Computed values

In<sub>5</sub>P<sub>3</sub>SO<sub>2</sub> (Pmm2)
functional: r2SCAN meta-GGA
remark: doubtful: differences from other cells or methods may come from unequal k-meshes, smearings or other settings
maximum zone-centre phonon frequency ω<sub>max</sub> of the modelled cell: 513.9 1/cm

MgAs2 (I4122), +5.4% shear strain between [110] and [001]
functional: rSCAN
computed E<sub>gap</sub>: 1.11 eV

MgP<sub>2</sub>O<sub>6</sub> (P-31m)
functional: DFT (PBEsol)
mean long-wavelength refractive index: 1.790
birefringence (n<sub>e</sub> − n<sub>o</sub>): -0.148
lab value: MgP2O6 (amorphous): refractive index 1.4974 (at 546.06 nm, melt-quenched glass)

scheelite-type BaWO4 (I41/a), at 3 GPa
functional: HSE06 hybrid DFT
computed E<sub>gap</sub>: 6.33 eV

BeZn<sub>3</sub>O<sub>4</sub> (I-42m), P = 7.5 GPa
functional: HSE06 hybrid DFT
atomic volume: 9.9 Å^3/atom

α-Ti (P6<sub>3</sub>/mmc)
functional: DFT (PBEsol)
ρ(300 K): 51.2 micro-ohm cm
lab value: resistivity 41.7 μΩ cm (298 K)

TaMo<sub>5</sub> (P-1)
functional: EAM (force field)
maximum zone-centre phonon frequency ω<sub>max</sub> of the modelled cell: 271.4 1/cm

BaNiZnAl<sub>2</sub> (I4mm)
functional: PET-OMat-S (machine-learned potential)
atomic volume: 21.2 Å^3/atom

Mg<sub>2</sub>NiN<sub>2</sub> (C2/m)
functional: DFT (PBEsol)
DOS near E<sub>F</sub> (about ±0.2 eV): 0.225 states/eV per atom

Zr<sub>8</sub>AgAuIn<sub>2</sub> (C2/m), biaxial ε<sub>∥</sub> = +2%, (001) plane
functional: r2SCAN meta-GGA
maximum first-shell bond length around zirconium: 3.196 Å
out-of-plane strain ε<sub>⊥</sub> for the (001) orientation: -2.466 %

Co<sub>2</sub>PdNi<sub>3</sub>As<sub>3</sub> (Amm2)
functional: HSE12s
computed E<sub>gap</sub>: 0.00 eV

ε-Cu<sub>3</sub>Sn (Pmmn), biaxial ε<sub>∥</sub> = +1.6%, (001) plane
functional: r2SCAN meta-GGA
atomic volume: 14.2 Å^3/atom
lab value: unstrained Cu3Sn (Pmmn): volume 14.05 Å³/atom (diffraction)

Cd<sub>3</sub>Mn<sub>3</sub>S<sub>2</sub>Se<sub>4</sub> (P-3m1)
functional: r2SCAN meta-GGA
remark: not the ground state
magnetization M: 1.25 μB per atom

Ga<sub>2</sub>At<sub>3</sub> (I4<sub>1</sub>/amd)
functional: DFT (PBEsol)
remark: doubtful
formation enthalpy: -0.27 eV/atom

Al3NP2 (P-4m2)
functional: r2SCAN meta-GGA
remark: without LO-TO splitting
highest optical phonon frequency at Γ: 603 1/cm

ordered Sn<sub>0.5</sub>Ge<sub>0.5</sub>Se<sub>0.5</sub>Te<sub>0.5</sub> (R3m)
functional: PET-OMAD-S (machine-learned potential)
VRH shear modulus G: 23.96 GPa
Hill-averaged Young's modulus: 59.77 GPa
elastic stiffness c11: 78.46 GPa
elastic stiffness c12: 22.10 GPa
elastic stiffness c13: 26.59 GPa
elastic stiffness c33: 52.00 GPa